DFT results

ordered Ge3Ir2Te1.5Se1.5 (#148) by r2SCAN+rVV10 → formation energy -0.44 eV/atom
AlF3 (P1) by DFT-HSE06 → calculated least direct gap 9.31 eV; vs expt.: AlF3 (R-3c): band gap = 11.0 eV (approximate value)
Ba5Nb2O9(O2) (C2/c) by DFT-r2SCAN → density 5.97 g/cm³, cohesive energy 5.99 eV/atom
LiY2SbO6 (P21/c), ion: Cu, by: interstitial, directions: 1 by a search for hops corrected in HSE06 (with a learned potential, which alone relaxed some or all structures) → migration barrier for interstitial Cu along the easiest path, by HSE06 1.53 eV
ordered Mg0.5Zn0.5O (#141) by r2SCAN+rVV10 → net magnetic moment 0.00 μB/atom
InLi6N3 (#176) by DFT-r2SCAN → net magnetic moment 0.00 μB/atom
La3BaSb3 (02-21) (#161) by DFT-r2SCAN → surface energy 0.68 J/m2
Zr4C2O3 (0001) (#166), slab: large by DFT-r2SCAN → adsorption energy of H by r2SCAN 0.18 eV
SnSiO3 (P2/c) by DFT-r2SCAN → calculated band gap 2.81 eV
Mg3WO6 (R-3) by DFT-HSE06 → calculated least direct gap 4.91 eV
WTi15Zn16O48 (#146) by r2SCANh → volume 10.3 Å³/atom
Ti16N17 (01-3) (#2) by r2SCAN+rVV10 → work function 2.99 eV
GaZn3Ni12N3 (#166) by DFT-r2SCAN → shear modulus 67 GPa, Young's modulus 182 GPa
copper aluminum dioxide (#92) by DFT-r2SCAN → shear modulus 28 GPa, Young's modulus 76 GPa
In2CdGeN4 (#7) by DFT-r2SCAN → net magnetic moment 0.00 μB/atom
Ga7Co8Y9 (001) (#6) by DFT-r2SCAN → surface energy 1.29 J/m2
AuK3O2 (010) (#72) by DFT-r2SCAN → surface energy 0.41 J/m2
Li3V(SO4)3 (P-1) by DFT-r2SCAN → calculated band gap 0.90 eV
TiHf3CsN5 (#11) by DFT-r2SCAN → net magnetic moment 0.00 μB/atom
MnLi15O7N (#6) by PBE0 → density 2.42 g/cm³, energy above competing phases 149 meV/atom
Sn2YGe (021) (#63) by DFT-r2SCAN → work function 4.45 eV
Cs2Rb2Ge4Ta2O15 (#5) by DFT-r2SCAN → density 5.09 g/cm³, energy above competing phases 40 meV/atom, cohesive energy 5.34 eV/atom
SrLaAlGeO6 (F-43m) by r2SCAN, without spin-orbit coupling, over all directions → mean electron effective mass 0.38 m_e
Mo6Li12O23Se (01-1) (#1) by DFT-r2SCAN → surface energy 0.38 J/m2
GaZnMgSbN4 (001) (#7) by DFT-r2SCAN (remark: may be polar) → surface energy 1.44 J/m2
HgAgZr4Hf2 (102) (#47) by r2SCAN+rVV10 → work function 3.79 eV
chromium monosilicide (#129) by DFT-PBEsol → bulk modulus 227 GPa
Cd35HgTe28Se8 (#115) by DFT-HSE06 → calculated least direct gap 1.04 eV
HgCrO4 (Cmcm), (112) surface, on: cation by r2SCAN+U → adsorption energy of H2O on a metal or metalloid ion -0.55 eV, adsorption energy of NH3 on a metal or metalloid ion -1.11 eV, adsorption energy of H2O on a metal or metalloid ion less that of NH3 0.57 eV
Rb2TiSi3O9 (P63/m) by DFT-HSE06 → volume 13.8 Å³/atom; vs expt.: volume = 13.65 Å³/atom (diffraction)
TlBiO3 (R-3) by DFT-HSE06 → calculated band gap 1.86 eV
Pt7Rh7Ni2Ta4 (#123) by DFT-r2SCAN → density 16.76 g/cm³, energy above competing phases 45 meV/atom, cohesive energy 6.51 eV/atom, states at Fermi level 0.77 per eV per atom